| compound | symmetry | system | theory | remark | result | measured |
|---|---|---|---|---|---|---|
| Mn7O12 | C2/m, #12 | - | r²SCAN+U | - | cell volume per atom 11.2 Å3/atom | - |
| MgIn2Se4 | P21/m | - | r²SCAN | - | cell volume per atom 28.2 Å3/atom | - |
| Rb2LiVO4 | Fddd, #70 | - | r²SCAN | - | crystallographic density Dx 3.41 g/cm^3; atomization energy per atom 4.75 eV atom⁻¹ | - |
| CoPt5P | P4/mmm, #123 | double counting: fixed, kelvin: 600 | PBEsol+DMFT at 600 K with a fixed double counting, paramagnetic | - | DMFT bandgap Eg in the PM phase 0.0 eV; DMFT mass enhancement 1/Z 4.7; Sommerfeld coefficient γ per formula unit from DMFT 113.4 mJ/(mol K²); largest PM-state long-lived site magnetic moment along one axis calculated with DMFT 1.7 μ_B; max. local √⟨m_z²⟩ (DMFT) 1.94 μ_B | - |
| Sm2Pt2Pb | P4/mbm, #127 | - | GGA-PBE | - | cell volume per atom 23.9 Å3/atom | - |
| GdBO3 | Pnma | - | r²SCAN+rVV10 | - | enthalpy of formation -3.33 eV atom⁻¹ | - |
| LuPdN | P4/mmm, #123 | - | GGA-PBE | - | enthalpy of formation -0.94 eV atom⁻¹ | - |
| A15 Cr3Ge | - | - | r²SCAN | - | net spin moment 0.00 μB per atom | - |
| Sr3Fe4CrO12 | C2, #5 | - | r²SCAN+U | - | net spin moment 0.00 μB per atom | - |
| SrCuIO6 | P312, #149 | - | r²SCAN+rVV10 | - | cell volume per atom 13.4 Å3/atom | - |
| KCrF3 | I4/mcm | - | r²SCAN+U | - | crystallographic density Dx 3.35 g/cm^3 | - |
| CsZnNiF6 | Imma, #74 | - | r²SCAN | - | enthalpy of formation -2.49 eV atom⁻¹ | - |
| FeTiF8 | Pmn2_1, #31 | - | r²SCAN+U+rVV10 | - | net spin moment 0.00 μB per atom | - |
| NH4P | P2_1/c, #14 | - | r²SCAN | - | computed minimum vertical gap between the valence and conduction bands 3.68 eV | - |
| BiAlSe3 | Ama2 | - | r²SCAN+rVV10 | - | cell volume per atom 29.2 Å3/atom | - |
| NaLaSe2 | R-3m, #166 | - | r²SCAN | - | enthalpy of formation -2.03 eV atom⁻¹ | - |
| V2F7 | Imma | - | r²SCAN+rVV10 | - | maximum local magnetic moment 1.50 μ_B; magnetization 0.29 T; energy advantage of parallel spin alignment over the best alternative arrangement 4 meV per magnetic atom | - |
| Li2Cu2IrO6 | C2/m, #12 | - | r²SCAN | - | cell volume per atom 10.3 Å3/atom | - |
| Li5NiSb2 | P-6m2, #187 | - | r²SCAN | - | crystallographic density Dx 3.87 g/cm^3; ΔE vs. competing phases 93 meV per atom; atomization energy per atom 2.75 eV atom⁻¹; density of states at the Fermi level 0.35 per eV per atom | - |
| Mn2FeO6 | P1, #1 | - | r²SCAN+U | the magnetic order is undecided | net spin moment 0.00 μB per atom | - |
| SnBr2 | P63/m | - | HSE | - | computed minimum vertical gap between the valence and conduction bands 3.19 eV | SnBr2 (Pnma): band gap 3.5 eV (single crystal, 300 K, optical absorption) |
| Ir2BeSi | Pmn2_1, #31 | - | a learned potential, which relaxed it where DFT didn't | - | equilibrium volume predicted by a machine-learned interatomic potential 12.45 Å3/atom; formation energy (MLIP relaxation, no DFT) -0.497 eV atom⁻¹; MLIP E_hull (MLIP-relaxed structure) 206 meV per atom | - |
| Ba3La2Al2O7(O2)2 | I4mm | - | r²SCAN | - | net spin moment 0.00 μB per atom | - |
| BiSI | F-43m, #216 | - | HSE | - | computed bandgap energy 2.58 eV | BiSI (Pnma): optical gap 1.58 eV (light polarised E perpendicular to c) |
| hexagonal La2O3 | - | - | HSE | - | computed minimum vertical gap between the valence and conduction bands 5.40 eV; crystallographic density Dx 6.63 g/cm^3; ΔE vs. competing phases 19 meV per atom | density 6500 kg/m³; La2O3 (C-form, Ia-3): optical gap 5.6 eV (film, onset of strong absorption, UV absorption edge) |
| Gd2CBr | R-3m, #166 | - | r²SCAN+rVV10 | - | enthalpy of formation -1.14 eV atom⁻¹ | - |
| antiperovskite Sr3SbN | - | - | r²SCAN | - | net spin moment 0.00 μB per atom | - |
| CuCoMnF6 | C2/c, #15 | - | r²SCAN+U | - | cell volume per atom 11.8 Å3/atom | - |
| TlNbOBr4 | P4 | - | r²SCAN with spin-orbit coupling | - | valence-band-edge spin splitting calculated with r²SCAN 33 meV; conduction-band-edge spin splitting calculated with r²SCAN 1 meV; Rashba coupling strength αR at the bottom of the conduction band in r2SCAN 0.09 eV Å; single-axis share of the spin texture at the conduction band minimum in r²SCAN 50 %; r2SCAN overall share of conduction-band-edge spins along a single axis 50 % | - |
| YRhGa | Pnma, #62 | - | GGA-PBE | - | cell volume per atom 19.2 Å3/atom | - |
| La2Mn2SiO7 | P-42_1m, #113 | double counting: following, kelvin: 600 | PBEsol+DMFT at 600 K | - | magnetic-ion character at the poorer band edge in DMFT, set to 0 if gapless or if a wide band determines the gap 17 % | - |
| FeSbOF6 | Ima2, #46 | - | r²SCAN+U | - | crystallographic density Dx 3.60 g/cm^3; ΔE vs. competing phases 45 meV per atom | - |